DFT results

GeS2-II by PBEsol => lattice parameter a 5.594 Å, c-axis lattice parameter 9.001 Å [experiment: a = 5.48, c = 9.143 Å (diffraction)]
Ca2 Ni1 (010) (Pnma, No. 62), 3.9 Å slab by r2SCAN => average nearest-neighbor distance ⟨d_NN⟩ 2.536 Å, film thickness measured between the outermost atomic centers 2.640 Å, minimum interatomic distance 2.236 Å
Cr1 Sb1 Se1 (P213, No. 198), neutral point defect V_Sb, supercell size: 24 atoms by r2SCAN => computed widest gap in the density of states around E_F 0.322 eV, computed electronic gap between occupied and empty levels 0.322 eV
Mg6ZnIn2 (P-62m), Al substituting for Mg (12-fold site), 1 in 18 by PBEsol => density of states N(E) averaged over approximately E_F ± 0.4 eV 0.379 states/eV per atom